{"compound": "SiGe", "space_group": "I-4m2, #119", "system": "ε_[110] = +1%, uniaxial", "method": "PBEsol", "average lateral strain [%]": -0.263}
{"compound": "4H-SiC", "space_group": "P63mc", "system": "started as P63mc", "experiment": "SiC (24-layer polytype, R3m): volume 10.37 Å³/atom (diffraction)", "method": "PBEsol", "cell volume per atom [Å³ per atom]": 10.4}
{"compound": "natrite (sodium carbonate)", "system": "(001) in-plane biaxial strain of -2.4%", "method": "PBE0@PBE", "calculated energy gap [eV]": 6.48}
{"compound": "VTiO4", "space_group": "Pmmm, #47", "method": "PBE", "near-Fermi-level density of states (DOS, window half-width ≈ 0.4 eV) [states/eV per atom]": 0.390, "spin polarization around the Fermi energy [%]": 92.42, "largest local magnetic moment (spin contribution) [μ_B]": 1.026}
{"compound": "ZrHfCN", "space_group": "P4/mmm, #123", "method": "r2SCAN", "Debye temperature ΘD from the average sound velocity [K]": 634.9}
{"compound": "Mn6Fe3GeSi2", "space_group": "P-3m1, #164", "method": "MACE-MPA-0 (machine-learned potential)", "cell volume per atom [Å³ per atom]": 11.5}
{"compound": "Nb2W2Se5Te3", "space_group": "Pm", "method": "LDA", "remark": "doubtful: it includes the strain energy of another functional's geometry", "enthalpy of formation [eV/atom]": -0.51}
{"compound": "Y2Sc2InN5", "space_group": "R3m", "method": "RPBE", "electron effective mass [m0]": 0.34}
{"compound": "Cu5Pd5EuK", "space_group": "Cmm2, #35", "method": "RPBE+U", "largest local magnetic moment (spin contribution) [μ_B]": 6.701}
{"compound": "HfSi2O6", "space_group": "C222, #21", "system": "(100) in-plane biaxial strain of -2.4%", "method": "PBEsol", "calculated lowest direct bandgap [eV]": 5.247}
{"compound": "NiMo", "space_group": "R-3m, #166", "method": "PET-OMat-S (machine-learned potential)", "remark": "without LO-TO splitting", "highest-frequency Γ mode without LO–TO splitting [cm-1]": 219}
{"compound": "Zn3Cd2S5", "space_group": "R3m, #160", "system": "(0001) in-plane biaxial strain of +1.2%", "method": "PBE", "electron effective mass [m0]": 0.14}